Calculations on TaYO4 (space group P21/c) with DFT (r2SCAN) yield a conduction-band effective mass of 0.67 m₀.
Calculations on 2H-InCuO2 (space group P63/mmc) with DFT (PBEsol) yield an a-axis lattice constant of 3.310 Å, a unit cell dimension c of 11.54 Å, a calculated density of 6.380 g cm⁻³, an average nearest-neighbor distance of 1.915 Å, a shortest center-to-vertex distance in the In coordination polyhedron of 2.185 Å and a longest In–neighbour distance in the first coordination sphere of 2.185 Å.
With DFT (LDA), we obtain for MoWSe4 (space group P-6m2) (ε_biax = +0.8% in the (0001) plane) a volume of 19.6 Å3/atom.
With DFT (PBE), we obtain for Co3La2 (space group Cmce) (+3% axial strain in the [100] direction) a calculated E_gap of 0.00 eV.
Calculations on SnGeSi8C10 (space group Pm) (shear strain of +1.8% between the [001] and [010] directions) with DFT (PBEsol) yield a conduction-band effective mass of 0.32 m₀.
With DFT (PBEsol), we obtain for TiHfSrSnO6 (space group Pmm2) a directionally averaged hole effective mass (harmonic mean) of 0.537 m₀.
Calculations on ZnMgO2 (space group R-3m) (+4.5% axial strain in the [0001] direction) with GW (G₀W₀@PBEsol) yield a calculated minimum direct band gap of 4.160 eV. When ZnMgO2 (alloy, P63mc) is measured, the band gap is 4.5 eV (film).
Calculations on Sr2TlAsCl2 (space group P-6m2) with revPBE yield a calculated E_gap of 0.00 eV.
Calculations on hexagonal LiIO3 (ε_biax = -2% in the (0001) plane) with MACE-MPA-0+D3(BJ) (machine-learned potential) yield a volume of 12.6 Å3/atom. When unstrained LiIO3 (P63) is measured, the volume is 13.44 Å³/atom (diffraction).
With PET-OMat-S (machine-learned potential), we obtain for SnSi5 (space group Imm2) an E_form of 0.07 eV/atom.
Calculations on Sn4GeSeTe4 (space group R3m) with DFT (PBE) yield a calculated minimum direct band gap of 0.358 eV.
Calculations on HfSn2S5Se (space group P3m1) with DFT (LDA) yield a calculated minimum direct band gap of 1.133 eV.
Calculations on La4MnFe3O12 (space group P-1) with DFT (r2SCAN) yield a magnetic moment per atom of 0.05 μB per atom.
Calculations on a sheet of PdNb2Te6 (-0.75% biaxial strain in its plane) with DFT (PBEsol) yield a density of states within about 0.2 eV of the Fermi energy of 0.333 states/eV per atom, an elastic strain energy of 1.233 meV/atom and an average in-plane stress σ2D (+ tensile, − compressive) of -0.539 N/m.
Calculations on InGa2NAs2 (space group P3m1) with PBE+D3(BJ) yield a volume of 20.6 Å3/atom.
Calculations on ZrHf3O8 (space group Amm2) with DFT (PBE) yield an a-axis lattice constant of 3.598 Å, a unit-cell parameter b of 7.193 Å, a unit cell dimension c of 10.48 Å, a calculated density of 9.239 g cm⁻³, an average nearest-neighbor distance of 2.066 Å and a shortest center-to-vertex distance in the O coordination polyhedron of 2.062 Å.
Calculations on β-quartz SiO2 (+3% axial strain in the [0001] direction) with Tersoff (force field) yield an elastic strain energy of 2.971 meV/atom and a uniaxial stress (tension positive) of 2.286 GPa.
With WC, we obtain for Al3AsSb2 (space group I-4m2) a conduction-band effective mass of 0.12 m₀.
With SCAN, we obtain for CaCl2 (space group Fm-3m) a volume of 24.8 Å3/atom. Measurements on CaCl2 (Pnnm) find a volume of 28.09 Å³/atom (diffraction).
Calculations on NbTaCs2O6 (space group P4/mmm) with MACE-MPA-0+D3(BJ) (machine-learned potential) yield an E_form of -2.51 eV/atom.
With DFT (PBE), we obtain for GeBiInTe4 (space group I-4m2) an a-axis lattice constant of 6.186 Å, a unit cell dimension c of 12.04 Å, a calculated density of 6.535 g cm⁻³, an average nearest-neighbor distance of 2.945 Å, a shortest center-to-vertex distance in the In coordination polyhedron of 2.936 Å and a longest In–neighbour distance in the first coordination sphere of 3.095 Å.
With DFT (r2SCAN), we obtain for VMoS4 (space group P-6m2) (ε_biax = -2.4% in the (0001) plane) a magnetic moment per atom of 0.16 μB per atom.
With MACE-MPA-0 (machine-learned potential), we obtain for Cs2SnI6 (space group Fm-3m) an isotropic aggregate VP of 1.758 km s⁻¹, a polycrystalline transverse sound velocity of 0.871 km s⁻¹ and a θD^el of 80.02 K.
With DFT (r2SCAN), we obtain for α-LiH2N (space group I-4) (-3% biaxial strain in the (110) plane) a calculated minimum direct band gap of 4.209 eV.